* CuSn$_2$ZnO$_4$ (space group No. 99), under an applied pressure of 8 GPa: r2SCAN+rVV10 ΔV/V$_0$ -11.21 %
* Cs$_3$SbAsI$_9$ (space group No. 156): PET-OMat-S (machine-learned potential) atomic volume 47.9 Å³/atom
* Cd$_3$GeS$_4$ (space group No. 160): MS2 D(E) averaged from about 0.2 eV below to about 0.2 eV above E$_F$ 0.078 states/eV per atom
* HgZnS$_2$ (space group No. 156): PBE+U CBM effective mass 0.06 m_e
* In$_6$Al$_2$N$_7$P (space group No. 8): PBE avg. NN distance at the P site (4 neighbors) 2.440 Å
* MoReS$_4$, atomically thin sheet, uniaxial strain of +0.5% parallel to the shortest primitive vector: PBEsol in-plane strain perpendicular to the loading direction -0.096 %
* CoAgNi$_2$Ge$_4$ (space group No. 6): MACE-MPA-0 (machine-learned potential) frequency of the lowest Γ-point optical mode (negative values denote imaginary frequencies) 77.45 cm⁻¹
* AuAlPt$_2$F$_{12}$ (space group No. 2): PBEsol ΔH$_f$ -1.71 eV/atom
* InGa$_2$AlAs$_4$ (space group No. 115): PBEsol CBM effective mass 0.03 m_e
* HgMg$_4$S$_3$Se$_2$ (space group No. 160): MACE-MPA-0 (machine-learned potential) ΔH$_f$ -1.11 eV/atom
* SnGe$_3$Se$_2$S$_2$ (space group No. 6), -1.5% isotropic strain within the (001) plane: rev-vdW-DF2 direction-averaged hole mass m$_h$ (harmonic mean) 0.368 m_e, strain energy 3.562 meV/atom, mean biaxial stress (tension positive) -1.541 GPa
* Cs$_4$RhCuC$_4$ (space group No. 164), +3% isotropic strain within the (11$\bar{2}$0) plane: PET-OMat-S (machine-learned potential) atomic volume 30.4 Å³/atom
* AgCdVO$_4$ (space group No. 62), uniaxially strained by -3.6% along [001], zero transverse strain: LAK direction-averaged hole mass m$_h$ (harmonic mean) 1.922 m_e
* InBNSb (space group No. 160): PET-OMat-S (machine-learned potential) bulk modulus B$_0$ 83 GPa
* Mn$_2$NiF$_6$ (space group No. 136): PBE+U length of lattice vector a 4.881 Å, lattice parameter c 9.774 Å
* anatase (titania), [001] axis strained uniaxially by +1.2%: GFN1-xTB (tight binding) (remark: without LO-TO splitting) highest phonon wavenumber at q = 0 (without LO–TO splitting) 540 cm⁻¹; vs expt.: unstrained TiO2 (anatase, I41/amd): highest zone-centre phonon = 639 cm⁻¹ (powder, Raman)